Simulation summary

AlCsH₈N₄ (P4/n) by DFT-HSE06 → electronic permittivity 2.73, refractive index 1.65, birefringence 0.033, reflectance below the gap 0.061, electronic polarisability 12.4 Å³ per formula unit
B₆Ba₇O₁₈Ti (R3̄) by DFT-r2SCAN → electronic permittivity 3.29, ionic permittivity 10.5, refractive index 1.81, birefringence 0.025, reflectance below the gap 0.084, electronic polarisability 48.7 Å³ per formula unit
matlockite-type BaBrF (P4/nmm) by r²SCAN and r²SCAN+rVV10 → electronic permittivity 3.10, ionic permittivity 4.95, refractive index 1.76, birefringence 0.020, reflectance below the gap 0.076, electronic polarisability 7.35 Å³ per formula unit [expt.: refractive index = 1.738 (powder, at 589 nm, in the basal plane, grain immersion in white light)]
CaF₄Sr (R3̄m) by DFT-r2SCAN → electronic permittivity 2.18, ionic permittivity 5.15, refractive index 1.48, birefringence 0.002, reflectance below the gap 0.037, electronic polarisability 5.97 Å³ per formula unit
F₈MnSb₂ (C2/m) by DFT-HSE06 → electronic permittivity 2.70, refractive index 1.64, birefringence 0.085, reflectance below the gap 0.059, electronic polarisability 13.9 Å³ per formula unit
WO(PO4) (Pna21) by r²SCAN+U and HSE06 → electronic permittivity 4.29, ionic permittivity 7.35, refractive index 2.07, birefringence 0.375, reflectance below the gap 0.122, electronic polarisability 12.2 Å³ per formula unit
CFKO₃Zn (P6̄c2) by DFT-HSE06 → electronic permittivity 2.39, refractive index 1.55, birefringence 0.122, reflectance below the gap 0.046, electronic polarisability 6.87 Å³ per formula unit
La2YScS6 (P21/c) by DFT-HSE06 → electronic permittivity 6.19, refractive index 2.49, birefringence 0.056, reflectance below the gap 0.182, electronic polarisability 36.5 Å³ per formula unit
Fe₄O₁₁Sr₄ (Cmmm) by r²SCAN+U and PBEsol+U → electronic permittivity 9.46, ionic permittivity 22.5, refractive index 3.08, birefringence 0.586, reflectance below the gap 0.259, electronic polarisability 40.8 Å³ per formula unit
CaO2 (C2/c) by DFT-HSE06 → electronic permittivity 3.02, refractive index 1.74, birefringence 0.165, reflectance below the gap 0.073, electronic polarisability 3.55 Å³ per formula unit [expt.: CaO2 (tetragonal, I4/mmm): refractive index = 1.895 (at 589 nm)]
Lu₂MnNiO₆ (P2₁/c) by r²SCAN+U and HSE06 → electronic permittivity 5.30, ionic permittivity 11.1, refractive index 2.30, birefringence 0.060, reflectance below the gap 0.156, electronic polarisability 14.8 Å³ per formula unit
MoO₆Sr₂Ta (I4/m) by DFT-HSE06 → electronic permittivity 5.06, refractive index 2.25, birefringence 0.088, reflectance below the gap 0.148, electronic polarisability 18.0 Å³ per formula unit
Cd2P2O7 (P-1) by DFT-r2SCAN → electronic permittivity 3.07, ionic permittivity 5.83, refractive index 1.75, birefringence 0.027, reflectance below the gap 0.075, electronic polarisability 13.1 Å³ per formula unit
α-CaO₃Si (C2/c) by DFT-HSE06 → electronic permittivity 2.63, refractive index 1.62, birefringence 0.039, reflectance below the gap 0.056, electronic polarisability 5.55 Å³ per formula unit [expt.: CaO3Si (phase not stated): refractive index = 1.61; CaO3Si (wollastonite, triclinic, P-1): size of the birefringence = 0.014 (at 589 nm, natural mineral)]
GaInSe₃ (Cmc2₁) by r²SCAN and r²SCAN+rVV10 → electronic permittivity 7.45, ionic permittivity 4.78, refractive index 2.73, birefringence 0.331, reflectance below the gap 0.215, electronic polarisability 20.9 Å³ per formula unit
Na5CoO2S (P4/mmm) by r²SCAN and HSE06 → electronic permittivity 3.35, ionic permittivity 6.27, refractive index 1.83, birefringence 0.126, reflectance below the gap 0.086, electronic polarisability 17.4 Å³ per formula unit
Tl₂Zn(H₂P₂O₇)₂·2H₂O (P1̄) by DFT-HSE06 → electronic permittivity 2.58, refractive index 1.61, birefringence 0.034, reflectance below the gap 0.054, electronic polarisability 30.4 Å³ per formula unit
CaPbSr (Pnma) by DFT-r2SCAN → electronic permittivity 14.6, ionic permittivity 9.50, refractive index 3.82, birefringence 0.120, reflectance below the gap 0.342, electronic polarisability 21.0 Å³ per formula unit
24R-CSi by DFT-r2SCAN → electronic permittivity 6.59, ionic permittivity 3.31, refractive index 2.57, birefringence 0.030, reflectance below the gap 0.193, electronic polarisability 3.21 Å³ per formula unit [expt.: CSi (24-layer polytype, R3m): size of the birefringence = 0.0369 (doped, at 584 nm, interference fringes in a prism); CSi (phase not stated): electronic permittivity = 6.7 (table mostly at 300 K), refractive index = 2.68]
Ba₃CaO₉Ru₂ (P3̄m1) by DFT-HSE06 → electronic permittivity 5.45, refractive index 2.34, birefringence 0.065, reflectance below the gap 0.160, electronic polarisability 29.9 Å³ per formula unit
Nd2O2Se (P-3m1) by DFT-r2SCAN → electronic permittivity 5.20, ionic permittivity 8.50, refractive index 2.28, birefringence 0.013, reflectance below the gap 0.152, electronic polarisability 13.6 Å³ per formula unit
C₄H₇ClN₂Na₂O₄S (Imma) by DFT-HSE06 → electronic permittivity 2.70, refractive index 1.64, birefringence 0.311, reflectance below the gap 0.059, electronic polarisability 20.2 Å³ per formula unit
GaGeNSr₂ (P2₁/m) by DFT-r2SCAN → electronic permittivity 11.3, ionic permittivity 9.92, refractive index 3.37, birefringence 1.123, reflectance below the gap 0.294, electronic polarisability 21.6 Å³ per formula unit
Cs₂Hg₃I₈ (Cm) by DFT-HSE06 → electronic permittivity 4.07, refractive index 2.02, birefringence 0.059, reflectance below the gap 0.114, electronic polarisability 69.9 Å³ per formula unit
CaSe₄Y₂ (Imma) by DFT-HSE06 → electronic permittivity 5.66, refractive index 2.38, birefringence 0.076, reflectance below the gap 0.167, electronic polarisability 28.4 Å³ per formula unit
SSe (C2) by DFT-HSE06 → electronic permittivity 6.01, refractive index 2.45, birefringence 0.607, reflectance below the gap 0.177, electronic polarisability 8.10 Å³ per formula unit
AgCd₂GaTe₄ (I4̄2m) by r²SCAN and r²SCAN+rVV10 → electronic permittivity 8.51, ionic permittivity 2.67, refractive index 2.92, birefringence 0.004, reflectance below the gap 0.240, electronic polarisability 44.2 Å³ per formula unit
Ag6SiO4(SeO4) (I41/amd) by DFT-HSE06 → electronic permittivity 4.33, refractive index 2.08, birefringence 0.018, reflectance below the gap 0.123, electronic polarisability 28.1 Å³ per formula unit
HO₄PSn (P2₁/c) by DFT-HSE06 → electronic permittivity 3.28, refractive index 1.81, birefringence 0.059, reflectance below the gap 0.083, electronic polarisability 9.05 Å³ per formula unit
O₄VZn₂ (P4₁22) by r²SCAN+U and HSE06 (remark: has imaginary modes) → electronic permittivity 4.70, refractive index 2.17, birefringence 0.041, reflectance below the gap 0.136, electronic polarisability 9.74 Å³ per formula unit, highest polar longitudinal frequency 733 cm-1
AlCsMo₂O₈ (P3̄m1) by DFT-HSE06 → electronic permittivity 2.74, refractive index 1.66, birefringence 0.030, reflectance below the gap 0.061, electronic polarisability 19.1 Å³ per formula unit
Al₄MnSe₈Zn (C2) by r²SCAN and HSE06 → electronic permittivity 5.42, ionic permittivity 2.57, refractive index 2.33, birefringence 0.007, reflectance below the gap 0.159, electronic polarisability 49.1 Å³ per formula unit